crystal	space group	system	theory	volume [Å^3/atom]	measured
CdZn3Se4	Pmm2	+3.6% biaxial strain in the (100) plane	Stillinger-Weber (force field)	25	-
cubic perovskite BaNbO3	Pm-3m, cubic	-1% biaxial strain in the (001) plane	MACE-MPA-0 (machine-learned potential)	14	unstrained BaNbO3 (Pm-3m): volume = 13.18 Å³/atom (diffraction)
trigonal Na2Fe2B2O7	P-31c, trigonal	-	PBE+U	13	-
TiHfCN	R3m	-	PET-OMAD-S (machine-learned potential)	11	-
hexagonal Mg2PBr	P-6m2, hexagonal	-	MACE-MPA-0+D3(BJ) (machine-learned potential)	24	-
Pb3SnO4	Imma	-	LDA	19	-
rhombohedral MgZnHg6SeSTe6	R3m, rhombohedral	+0.75% biaxial strain in the (0001) plane	PBEsol	32	-
rhombohedral HgB2TiO6	R-3, rhombohedral	-1.5% biaxial strain in the (0001) plane	PBE	11	-
orthorhombic TiGeSi	Fdd2, orthorhombic	-	MACE-MPA-0 (machine-learned potential)	15	-
rhombohedral YSc2In2N5	R3m, rhombohedral	-0.75% uniaxial strain along [1-100]	PBE	13	-
rhombohedral InAlO3	R3c, rhombohedral	-1% biaxial strain in the (0001) plane	PET-OMat-S (machine-learned potential)	10	-
orthorhombic Cd5S4Se	Imm2, orthorhombic	+2.4% uniaxial strain along [001]	Stillinger-Weber (force field)	26	-